Calculated properties

* Hf3PtS3Se5 (space group P3m1), +2% biaxial strain in the (0001) plane: HSE06 calculated E$_{gap}$ 0.92 eV
* PdIn (space group Pm$\bar{3}$m, no. 221), +2.25% [111] uniaxial strain: r2SCAN unit-cell parameter a 3.277 Å, D$_{calc}$ 10.45 g/cc, average nearest-neighbour interatomic distance 2.819 Å, minimum distance from In to its nearest neighbors 2.819 Å, first-shell In bond distance (max.) 2.893 Å, average transverse strain -0.677 %; vs experimental value: unstrained PdIn (Pm-3m): a = 3.243 Å